Computed values

K2NiF4-type dicalcium silicate, (100) in-plane biaxial strain of +2%
functional: DFT-r2SCAN
V/N: 11 Å³/atom
observed: unstrained Ca2SiO4 (P21/c): volume = 14.02 Å³/atom (298 K, diffraction)

Sc4SeS3Cl4 (Fmm2, orthorhombic)
functional: PET-OMat-S+D3(BJ) (machine-learned potential)
V/N: 23 Å³/atom

Ag3Si (Cmmm, orthorhombic)
functional: BEEF-vdW
V/N: 18 Å³/atom

Lu3YO (Pm-3m, cubic), at a pressure of 0.5 GPa
functional: PET-OMat-S (machine-learned potential)
V/N: 22 Å³/atom

Ba2SrPbS4 (P2/m)
functional: SCAN
V/N: 30 Å³/atom

CsLiMgS2 (C2/m, monoclinic)
functional: DFT-HSE06
V/N: 25 Å³/atom

Si (silicon) (Ia-3, cubic), at a pressure of 3 GPa
functional: WC
V/N: 18 Å³/atom
observed: Si (Ia-3) at ambient pressure: volume = 18.26 Å³/atom (diffraction)

Mg2Au4Se5S3 (P1, triclinic)
functional: DFT-HSE06
V/N: 21 Å³/atom

α-germanium nitride, -1.2% strain applied along the [11-20] axis
functional: r2SCAN+D3(BJ)
V/N: 12 Å³/atom

Ba3Zn (P4/mmm, tetragonal)
functional: DFT-PBEsol
V/N: 44 Å³/atom

Rb3AlGa2Bi3H3 (R3)
functional: DFT-r2SCAN
V/N: 28 Å³/atom

body-centered tetragonal indium
functional: GAM
V/N: 27 Å³/atom
observed: volume = 26.02 Å³/atom (diffraction)

Mg2LaAg (F-43m, cubic)
functional: optPBE-vdW
V/N: 25 Å³/atom

TiZnGa2 (C2/m)
functional: DFT-PBEsol
V/N: 15 Å³/atom

1T-niobium ditelluride, +0.75% strain applied along the [11-20] axis
functional: optB86b-vdW
V/N: 26 Å³/atom
observed: unstrained NbTe2 (C2/m): volume = 26.20 Å³/atom (diffraction)

ZnAt2 (P-3m1)
functional: PET-MAD-S 1.6+D3(BJ) (machine-learned potential)
V/N: 33 Å³/atom

ordered Mg0.5Zn0.5O (I41/amd, tetragonal), at a pressure of 7.5 GPa
functional: PBEsol+U
V/N: 9 Å³/atom

Mo3Au2 (I4/mmm, tetragonal)
functional: optB86b-vdW
V/N: 16 Å³/atom

SnPt2Se6 (C2/m, monoclinic)
functional: DFT (LDA)
V/N: 22 Å³/atom

Hf2V4CN5 (P3m1, trigonal)
functional: DFT-r2SCAN
V/N: 10 Å³/atom

MoCu (P21/m)
functional: DFT-r2SCAN
V/N: 14 Å³/atom

Mo6RuNi (Pm-3)
functional: DFT-PBEsol
V/N: 15 Å³/atom

CoNiCu2 (I-4m2, tetragonal)
functional: EAM (force field)
V/N: 11 Å³/atom

RuGe (Pm-3m, cubic)
functional: DFT-PBEsol
V/N: 14 Å³/atom